Simulation summary

compound	space group	system	functional	remark	result	observed
Hf2BaSrO6	Cmmm	with the lattice vectors of SrBaTi2O6	DFT (r2SCAN)	-	electron effective mass 0.44 m_0	-
NbHfN2	P-6m2	-	MACE-MPA-0 (machine-learned potential)	-	average volume per atom 11.4 A^3/atom	-
SnCdLi2	Fm-3m	-	DFT (r2SCAN)	-	average volume per atom 18.7 A^3/atom	-
GeSi2N4	P21/m	+1.5% shear strain between [010] and [100]	GFN1-xTB (tight binding)	-	calculated band-gap energy 3.69 eV	-
PbSi3C4	P3m1	-	DFT (PBE)	-	formation enthalpy 0.36 eV/atom	-
Zn3CdS3Se	R3m	-	Stillinger-Weber (force field)	-	lowest Γ-point phonon frequency excluding acoustic modes (imaginary reported as negative) 124.8 cm^-1	-
In2Ga6Se5S3	P3m1	-2.25% biaxial strain in the (0001) plane	HSE06@PBE	-	calculated direct gap Eg,dir 1.946 eV	-
ZnMgSe2	P3m1	-	HSE06@PBE	-	calculated band-gap energy 2.69 eV	-
IrNiSr3O6	R-3c	-	DFT (r2SCAN)	-	maximum local spin moment 1.640 Bohr magnetons	ordered moment = 1.5 μB (rhombohedral chain structure (K4CdCl6-type), for Ni, 2 K, neutron powder diffraction)
MoWN2	P3m1	(0001) biaxial strain, ε = -3%	DFT (PBE)	-	average volume per atom 9.8 A^3/atom	-
Al3Ta	I4/mmm	with the lattice vectors of HfAl3	DFT (PBE)	doubtful	free-carrier plasma energy in the ab plane 1.978 eV	-
CdAgHf2	P4mm	-	PET-OMAD-S (machine-learned potential)	-	bulk elastic modulus 97 GPa	-
Mg2AsCl	P3m1	-2.4% biaxial strain in the (0001) plane	DFT (PBE)	-	average volume per atom 22.7 A^3/atom	-
tetragonal Zn3P2	-	under uniaxial strain of -1% in the [110] direction	DFT (PBE)	-	calculated band-gap energy 0.28 eV	unstrained Zn3P2 (P42/nmc): band gap = 1.5 eV (300 K, direct)
GaMnSe2Br	P2/m	-	DFT (PBEsol)	not the ground state	electronic DOS in a window of about ±0.2 eV centered on the Fermi energy 0.217 states/eV per atom; spin polarization near EF 20.10 %; maximum local spin moment 4.209 Bohr magnetons	-
VC	Fm-3m	on the lattice of NbC	DFT (PBE)	-	average nearest-neighbor distance 2.244 Å; ⟨dNN⟩ (V site, 6-fold coordination) 2.244 Å	-